Computed values

Task: estimate the HSE06 hybrid DFT result for double perovskite Ca2MgWO6.
Answer: lattice constant a 5.404 Å, lattice constant b 5.555 Å, lattice constant c 9.401 Å, density 5.519 g/cm³, mean distance to the nearest neighbour 2.011 Å and β of the conventional cell 125.0 °
As measured, Ca2MgWO6 (P21/c) has a = 5.413, b = 5.54 Å (powder XRD, on the paper's own axes).

Task: estimate the r2SCAN meta-GGA result for Cr3Mn3O8 (space group C2/m) (remark: not the ground state).
Answer: lattice constant a 10.38 Å, lattice constant b 5.963 Å and lattice constant c 5.918 Å

Q: What does r2SCAN meta-GGA give for orthorhombic Sc3RhGaAl2Sn2 (space group #38)?
A: The lattice constant a is 4.152 Å, the lattice constant b is 12.02 Å, the lattice constant c is 7.000 Å, the density is 5.691 g/cm³, the mean distance to the nearest neighbour is 2.682 Å and the shortest distance between two atoms is 2.590 Å.

Task: estimate the DFT (PBEsol) result for the Au_Ni defect in hexagonal BaNiO3 (space group #186) (1 out of 6).
Answer: lattice constant a 5.605 Å, lattice constant c 4.933 Å, mean distance from the doped site to its 6 nearest neighbours 2.002 Å and change in volume per atom 3.601 %

Q: What does HSE06 hybrid DFT give for YAP (YAlO3)?
A: The lattice constant a is 5.328 Å, the lattice constant b is 7.360 Å, the lattice constant c is 5.166 Å, the density is 5.373 g/cm³, the mean distance to the nearest neighbour is 1.970 Å and the shortest distance between two atoms is 1.896 Å.
Experiment gives it a = 5.33, b = 7.37, c = 5.18 Å (on the paper's own axes) and a density of 5.35 g/cm³ (orthorhombic perovskite).

Q: What does r2SCAN meta-GGA give for the P_S defect (next to 3 Ba, 1 Ca and 2 Sr) in monoclinic ordered Ba0.5Sr0.25Ca0.25S (space group #10) (1 out of 16)?
A: The lattice constant a is 7.546 Å, the lattice constant b is 4.368 Å, the lattice constant c is 7.546 Å, the mean distance from the doped site to its 6 nearest neighbours is 3.131 Å and the change in volume per atom is 0.625 %.

Q: What does r2SCAN meta-GGA give for N substituting for O (next to 1 Mg and 2 Ni) in Mg2Ni3O8 (space group C2/m) (1 in 16)?
A: The lattice constant a is 10.01 Å, the lattice constant b is 5.596 Å, the lattice constant c is 4.745 Å, the mean distance from the doped site to its 3 nearest neighbours is 1.918 Å and the change in volume per atom is 0.308 %.

Task: estimate the r2SCAN meta-GGA result for rutile VO2 (space group P42/mnm).
Answer: lattice constant a 4.540 Å and lattice constant c 2.829 Å
In experiments on it, a = 4.554, c = 2.85 Å (VO2 (R), rutile).